compound & space group & method & intrinsic resistivity at 300 K [micro-ohm cm] & expt. \\
\hline
TiTaSi & #69 & r2SCAN & 28.3 & - \\
PaCu$_{2}$In & #225 & PBEsol & 14.4 & - \\
Mg2Ga & P-62c & PBEsol & 29.4 & - \\
HfPd15Pb4 & P4/mmm & r2SCAN & 42.8 & - \\
LaTe$_{3}$ & #63 & PBEsol & 31.8 & - \\
Sn4As3 & R-3m & r2SCAN & 23.0 & resistivity 34 μΩ cm (single crystal, in the basal plane, 300 K, four-probe) \\
Hf$_{3}$C$_{2}$N & #71 & r2SCAN & 11.2 & - \\
CaZnAl3 & I4mm & PBEsol & 10.2 & - \\